DFT results

| Compound | Space group | Case | Method | Remark | Result | measured |
|---|---|---|---|---|---|---|
| ordered W0.75Mo0.25STe | Pm | +3% axial strain in the [010] direction | r²SCAN+D3(BJ) | - | calculated band gap 0.0 eV | - |
| MgSnN2 | P3m1 | - | PBE | doubtful | elastic constant C44 48.85 GPa; Poisson's ratio (Hill average) 0.287; longitudinal speed of sound in a polycrystal 6.208 km/s; transverse speed of sound in a polycrystal 3.394 km/s; elastic Debye temperature 462.7 K | - |
| InAl5Sb2As4 | Pmm2 | - | GW (G₀W₀@PBE) | - | calculated smallest direct gap 1.273 eV | - |
| LiAgF2 | Cm | -1.6% axial strain in the [100] direction | PBEsol | - | energy relative to the unstrained cell 0.517 meV/atom; uniaxial stress, positive in tension -0.818 GPa | - |
| SnZn6O7 | Imm2 | - | LDA | - | volume 12 Å³ per atom | - |
| ordered W0.5Mo0.5O3 | P4/mmm | 7.5 GPa | r2SCAN | - | change in volume -2.862 % | - |
| PbTiO3 | Amm2 | - | PET-OMat-S (machine-learned potential) | - | volume 13 Å³ per atom | PbTiO3 (P4mm): volume = 12.66 Å³/atom (90 K, diffraction) |
| Pb3ZrHf2O9 | P4/mmm | - | MACE-MPA-0 (machine-learned potential) | - | volume 15 Å³ per atom | - |
| Ta3B2Si | P-3m1 | - | LDA | - | volume 13 Å³ per atom | - |
| ordered W0.5Mo0.5N | P3m1 | -1.5% biaxial (10-10) strain at constant perpendicular cell length | PBEsol | - | mean distance to the nearest neighbour 2.124 Å; shortest distance from W to its first shell of neighbours 2.104 Å; longest distance from W to its first shell of neighbours 2.202 Å | - |
| antifluorite Rb2S | Fm-3m | at 1 GPa | GW (G₀W₀@PBE) | - | calculated band gap 3.8 eV | - |
| CaCdCl4 | - | nanosheet, +3% in-plane uniaxial strain perpendicular to the shortest lattice vector, other dimensions fixed | PBE | without LO-TO splitting | top optical phonon 263 cm⁻¹ | - |